Tersoff (force field) run on tetragonal SiC3 (P-4m2, no. 115), +3% (001) biaxial strain finished: strain energy per atom = 126.7 meV per atom, average in-plane stress (σ_xx + σ_yy)/2 (tensile > 0) = 47.03 GPa
GFN1-xTB (tight binding) run on tetragonal GaAl4P5 (I-4m2, no. 119), -0.5% (001) biaxial strain finished: strain energy per atom = 0.346 meV per atom, average in-plane stress (σ_xx + σ_yy)/2 (tensile > 0) = -0.519 GPa
optB88-vdW run on Ta2W3Mo (Cmm2) finished: heat of formation = -0.04 eV atom⁻¹
GW (G0W0@PBE) run on hexagonal Ga2TeSe (P-6m2, no. 187) finished: calculated lowest direct band-gap energy E_dir = 0.841 eV; vs experiment: GaTe0.5Se0.5 (alloy, monoclinic, C2/m): band gap 1.8 eV (nanostructure, photoluminescence)
r2SCAN meta-GGA run on stannite Cu2HgGeS4 (I-42m, no. 121), -2% (001) biaxial strain finished: strain energy per atom = 4.576 meV per atom, average in-plane stress (σ_xx + σ_yy)/2 (tensile > 0) = -1.778 GPa
PET-MAD-S 1.6 (machine-learned potential) run on trigonal GeSi4C5 (P3m1, no. 156) (remark: without LO-TO splitting) finished: highest phonon wavenumber at q = 0 (without LO–TO splitting) = 907 cm-1
HSE06 hybrid DFT run on HfSnSe2S2, nanosheet, uniaxial strain ε_yy = +1.6%, y in-plane and ⊥ shortest lattice vector (remark: doubtful) finished: ionization potential = 6.49 eV
DFT (PBEsol) run on trigonal ZrHf3C3Sn (P3m1, no. 156), P = 6 GPa finished: volume per atom = 16.4 Å³ per atom
WC run on θ-Al2O3 (C2/m, no. 12) finished: electron effective mass = 0.36 m0
DFT (PBE) run on tetragonal TaWGe2 (P4/mmm, no. 123) finished: density of states N(E) averaged over approximately E_F ± 0.2 eV = 0.793 states/eV per atom, mean Fermi speed = 4.735 10⁵ m/s
PET-OMat-S (machine-learned potential) run on orthorhombic Cu3PSb (Pmm2, no. 25) finished: volume per atom = 17.2 Å³ per atom
DFT (PBEsol) run on hexagonal PbAs (P-6m2, no. 187) finished: volume per atom = 24.3 Å³ per atom
PBE+U run on monoclinic Sr3Ti4Cr2O15 (C2, no. 5) finished: volume per atom = 12.5 Å³ per atom
LDA (VWN) run on rhombohedral LuY (R-3m, no. 166) finished: calculated VBM–CBM gap = 0.00 eV
DFT (PBE) run on ZrHfS2Se2, nanosheet finished: avg. NN distance r_NN = 2.594 Å, thickness between the outermost atoms = 3.221 Å, lattice constant a = 3.723 Å, b-axis length = 6.442 Å, average Hf-site bond length (6 nearest neighbors) = 2.619 Å
DFT (PBEsol) run on HfZrO4 (P-4m2), at 8 GPa (remark: without LO-TO splitting) finished: highest phonon wavenumber at q = 0 (without LO–TO splitting) = 688 cm-1
r2SCAN meta-GGA run on trigonal Al2PSb (P3m1, no. 156) (remark: without LO-TO splitting) finished: highest phonon wavenumber at q = 0 (without LO–TO splitting) = 418 cm-1
DFT (PBEsol) run on TaS2, nanosheet finished: density of states N(E) averaged over approximately E_F ± 0.2 eV = 0.729 states/eV per atom
PW91 run on orthorhombic Co4HfZrSi4 (Cmmm, no. 65), +5.4% [010]/[100] shear strain finished: density of states N(E) averaged over approximately E_F ± 0.2 eV = 0.499 states/eV per atom
MACE-MPA-0 (machine-learned potential) run on W6Mo (R-3), +3% biaxial strain in the (0001) plane finished: volume per atom = 16.5 Å³ per atom
DFT (PBE) run on orthorhombic Hf3ZrO8 (Pmm2, no. 25) finished: heat of formation = -3.49 eV atom⁻¹
GFN1-xTB (tight binding) run on trigonal SnW2MoS8 (P3m1, no. 156), -3% axial strain in the [11-20] direction (remark: doubtful: it relaxed to a cell whose proportions differ from the given one's by over 8%) finished: strain energy per atom = 9.345 meV per atom, tension-positive uniaxial stress = -6.057 GPa
r2SCAN+rVV10 run on NiMn (Amm2), at 15 GPa finished: magnetic moment = 0.00 μ_B/atom
EAM (force field) run on monoclinic TaMo7 (C2/m, no. 12) finished: volume per atom = 15.9 Å³ per atom
PET-OMat-S (machine-learned potential) run on hexagonal MnCoP (P-62m, no. 189), under biaxial strain of +2.4% in the (0001) plane, other dimensions fixed finished: strain energy per atom = 15.50 meV per atom, average in-plane stress (σ_xx + σ_yy)/2 (tensile > 0) = 8.970 GPa
DFT (PBE) run on Li6SnWS8 (P-42m) finished: G_Hill = 4.37 GPa, Hill-averaged Young's modulus = 11.31 GPa, C11 = 25.97 GPa, C12 = 2.48 GPa, C13 = 1.56 GPa, C33 = 20.31 GPa
DFT (PBEsol) run on orthorhombic ZrTa7Si8 (Amm2, no. 38) finished: mass density = 10.34 g/cc, avg. NN distance r_NN = 2.648 Å, lattice constant a = 3.235 Å, b-axis length = 16.09 Å, c = 9.763 Å, mean first-shell distance ⟨R⟩ for the Ta site = 2.837 Å
r2SCAN+rVV10 run on tetragonal PbO (P4/nmm, no. 129), lattice fixed to that of SnO finished: calculated VBM–CBM gap = 0.52 eV; vs experiment: unstrained PbO (litharge (α, tetragonal), P4/nmm): band gap 1.9 eV
DFT (PBEsol) run on CaZn2PSb (Pmmm) finished: mass density = 4.850 g/cc, avg. NN distance r_NN = 2.581 Å, lattice constant a = 3.752 Å, b-axis length = 5.362 Å, c = 5.506 Å, average Sb-site bond length (2 nearest neighbors) = 3.009 Å
DFT (PBEsol) run on Al2AsSb (P3m1) finished: volume per atom = 26.0 Å³ per atom
MACE-MPA-0 (machine-learned potential) run on monoclinic HfNbO4 (P2_1/c, no. 14) finished: volume per atom = 12.5 Å³ per atom
DFT (PBE) run on orthorhombic Cr2WMoN4 (Pmm2, no. 25), under biaxial strain of +1.5% in the (001) plane, other dimensions fixed finished: magnetic moment = 0.36 μ_B/atom